Calculated properties

## Al2 N4 Sc1 Y1 (space group C2/m, #12), biaxial ε_∥ = +2.4%, (010) plane
DFT-PBEsol results
volume: 10.9 Å^3/atom

## Al1 Cu1 Mg1 (space group Imma, #74)
HISS results
volume: 15.9 Å^3/atom

## CuAu-ordered GaAlAs2 (space group P-4m2, #115), biaxial ε_∥ = -0.75%, (100) plane
DFT-PBEsol results
volume: 22.8 Å^3/atom

## Al4 In2 S1 Se5 (space group Cm, #8)
rVV10 results
volume: 26.8 Å^3/atom

## As1 C2 Hf4 Te1 (space group P-6m2, #187)
HSEsol results
volume: 16.2 Å^3/atom

## Ag2 Mg1 Si2 Y1 (space group P-3m1, #164)
PET-OMat-S (machine-learned potential) results
volume: 19.0 Å^3/atom

## Ca2 Mg1 Te3 (space group P-3m1, #164)
DFT-PBEsol results
volume: 29.4 Å^3/atom

## B1 Ca1 Mg2 N3 (space group P6_3/mmc, #194), biaxial ε_∥ = -1.5%, (0001) plane
MACE-MPA-0 (machine-learned potential) results
volume: 14.1 Å^3/atom

## B4 Ba1 Nb1 (space group Cmmm, #65)
DFT-PBEsol results
volume: 11.6 Å^3/atom

## F8 Mg1 Y2 (space group C2/m, #12)
B3LYP results
volume: 13.3 Å^3/atom

## ZrTiS4 (space group P-1)
SCAN+rVV10 results
volume: 18.9 Å^3/atom

## In1 Mg1 Pt2 (space group I4/mmm, #139), biaxial ε_∥ = +3%, (001) plane
r2SCAN-L results
volume: 17.0 Å^3/atom

## H5 Ir1 Sr2 (space group I4mm, #107), uniaxially strained by +2.4% along [001]
DFT (LDA) results
volume: 13.2 Å^3/atom

## Cr1 Cu2 S4 (space group I-42m, #121)
DFT (LDA) results
volume: 17.7 Å^3/atom

## Co2 Ge1 La2 Si1 (space group P4mm, #99)
N12 results
volume: 19.3 Å^3/atom

## Hg4 Se4 Sn1 Te2 Zn1 (space group Cm, #8), at 4 GPa
DFT (r2SCAN) results
volume: 26.8 Å^3/atom

## Mo1 Rh1 V2 (space group P4/mmm, #123)
DFT (r2SCAN) results
volume: 13.9 Å^3/atom

## Au1 C2 P1 Ta4 (space group P-6m2, #187)
DFT-PBEsol results
volume: 13.9 Å^3/atom

## Au3 K1 Na2 Sb2 (space group R-3m, #166)
DFT-PBEsol results
volume: 25.5 Å^3/atom

## C8 Si7 Sn1 (space group F-43m, #216)
vdW-DF2 results
volume: 11.6 Å^3/atom

## Cu2CdGeTe4 (space group I-42m)
DFT (LDA) results
volume: 27.6 Å^3/atom

## HP1-SiS2
HSE06+D3 results
volume: 23.9 Å^3/atom
experiment: SiS2 (I-42d): volume 21.34 Å³/atom (diffraction)

## Ni4 Pt1 Zr1 (space group F-43m, #216), at 2.5 GPa
N12 results
volume: 12.4 Å^3/atom

## Hf1 O4 Si1 (space group I4_1/amd, #141)
revTPSS results
volume: 10.8 Å^3/atom
experiment: volume 10.73 Å³/atom (diffraction)

## Cd1 Mg1 P4 Si2 (space group I-4, #82)
hybrid DFT (HSE06) results
volume: 21.0 Å^3/atom

## N1 O2 (space group Im-3, #204), at 2 GPa
r2SCAN+D3(BJ) results
volume: 11.3 Å^3/atom
experiment: N1 O2 (Im-3) at ambient pressure: volume 12.94 Å³/atom (100 K, diffraction)

## BaAl2Ge2O8 (space group P-3)
DFT (r2SCAN) results
volume: 15.6 Å^3/atom
experiment: BaAl2Ge2O8 (C2/c): volume 15.11 Å³/atom (diffraction)

## Hf1 Pd2 Zr3 (space group P4mm, #99), at 2 GPa
DFT-PBEsol results
volume: 19.0 Å^3/atom

## As3 Ga1 In6 Sb4 (space group Cm, #8), at 2 GPa
DFT (r2SCAN) results
volume: 30.1 Å^3/atom

## Al2 As2 In1 N1 (space group I-4m2, #119)
SevenNet-0 (machine-learned potential) results
volume: 19.4 Å^3/atom

## Nb2 Sn1 (space group Fmmm, #69)
DFT-PBEsol results
remark: doubtful: it relaxed to a cell whose proportions differ from the given one's by over 8%
volume: 18.7 Å^3/atom

## Ag2 Au1 (space group I4/mmm, #139)
DFT (LDA) results
volume: 16.4 Å^3/atom